First-principles data

orthorhombic Ti<sub>4</sub>CN in Imma by r2SCAN -> area-averaged γ of the equilibrium crystal shape (ECS) 2.04 J/m², Wulff shape flatness 1.054, elongation of the Wulff shape 1.03, Wulff shape sphericity Ψ 0.88, E<sub>f</sub> of a 5 nm nanoparticle -0.850 eV per atom
triclinic Ti<sub>4</sub>SnO<sub>10</sub> (titanium tin oxide) in P-1 by HSE06 -> calculated E<sub>g</sub>^dir 3.46 eV
monoclinic Hf<sub>4</sub>TiN<sub>5</sub> (hafnium titanium nitride) in C2/m by r2SCAN -> calculated bandgap 0.00 eV
monoclinic Ba<sub>2</sub>SrMoO<sub>6</sub> (barium strontium molybdenum oxide) in C2/m by HSE06 -> calculated bandgap 3.53 eV
Nb2PtTe6 in P-31m, (0001) surface by r²SCAN+rVV10 -> vacuum work function 4.60 eV
Cu2InAlS4 in I-42m by r2SCAN -> atomic volume 19.7 Å^3/atom
monoclinic Ni<sub>5</sub>O<sub>6</sub> (nickel oxide) in C2/m, (10-1) surface plane by r2SCAN -> DFT-r2SCAN H<sub>2</sub>O adsorption energy -0.75 eV, DFT-r2SCAN NH<sub>3</sub> adsorption energy -1.08 eV, H<sub>2</sub>O adsorption energy minus NH<sub>3</sub> adsorption energy with the r2SCAN meta-GGA functional 0.333 eV
tetragonal CsK<sub>2</sub>PdF<sub>5</sub> (cesium potassium palladium fluoride) in P4/mbm, (100) surface plane by HSE06, as a correction to r²SCAN+rVV10 (remark: about 1.0 eV more on a face of like energy) -> HSE06 ionisation potential (IP) 6.71 eV, HSE06 electron affinity 2.03 eV
orthorhombic Ca<sub>2</sub>Ga<sub>2</sub>O<sub>5</sub> (calcium gallium oxide) in Ima2 by r²SCAN+rVV10, averaged at 300 K -> average hole effective mass 1.04 m_0
La2CrO6 in C2/c, (001) surface, no spin by r2SCAN -> surface formation energy 0.72 J/m²
orthorhombic K<sub>2</sub>MgSiO<sub>4</sub> in Pca2<sub>1</sub>, (201) surface plane by r2SCAN -> surface formation energy 0.91 J/m²
monoclinic AgSn<sub>11</sub>O<sub>24</sub> (silver tin oxide) in P2/m by r2SCAN -> shear modulus 87 GPa, modulus of elasticity in tension 227 GPa
ThCr2Si2-type SrCo2P2 in I4/mmm by r²SCAN+rVV10 -> formation energy per atom -0.85 eV per atom
Gd2Pt2Cd in P4/mbm by r2SCAN -> formation energy per atom -1.05 eV per atom
tetragonal Zr-Cu-In compound Zr<sub>2</sub>Cu<sub>2</sub>In in P4/mbm, without spin polarization by r2SCAN -> calculated density 7.85 g cm⁻³, crystal binding energy relative to isolated atoms 4.64 eV per atom, density of states at the Fermi level 0.629 per eV per atom
rhombohedral Bi<sub>8</sub>Te<sub>9</sub> (bismuth telluride) in R-3m by r²SCAN+rVV10 -> magnetic moment 0.00 μB per atom
orthorhombic PuNiC<sub>2</sub> (plutonium nickel carbide) in Amm2, (111) surface plane by r2SCAN (remark: on the PuNi side of (111), next to Ni and Pu) -> H<sub>2</sub> dissociated-state energy with the fragments next to each other (r2SCAN meta-GGA) -0.96 eV
orthorhombic RuSb (ruthenium antimonide) in Pnma by PBEsol -> atomic volume 18.1 Å^3/atom; vs experiment: volume 18.15 Å³/atom (diffraction)
tetragonal Zr<sub>5</sub>ZnSb<sub>2</sub> (zirconium zinc antimonide) in I4/mcm by r2SCAN -> calculated density 7.43 g cm⁻³, energy relative to competing phases -2 meV atom⁻¹, crystal binding energy relative to isolated atoms 5.05 eV per atom, density of states at the Fermi level 0.60 per eV per atom
hexagonal MnRuAs (manganese ruthenium arsenide) in P-62m, neutral vacancy on the Mn sublattice (VMn), Mn-rich chemical potentials by r2SCAN -> formation energy E<sub>f</sub> 0.75 eV
pyrochlore Cd<sub>2</sub>Nb<sub>2</sub>O<sub>7</sub> by r2SCAN -> electronic part of the relative permittivity at the r²SCAN level 5.83
chalcopyrite CuBSe<sub>2</sub> in I-42d by r²SCANh -> atomic volume 16.9 Å^3/atom
cubic CoSbTe in P2<sub>1</sub>3, (100) surface plane by r²SCAN+rVV10 -> semilocal electron affinity χ = E<sub>vac</sub> − E<sub>C</sub> 4.55 eV, ionization energy (IE) calculated with a semilocal XC functional 5.04 eV
hollandite TiO<sub>2</sub> by the study of doping limits (r²SCAN, against HSE06's band edges) -> p-type doping limit above the VBM 1.82 eV, n-type Fermi-level pinning position below the conduction band edge 0.52 eV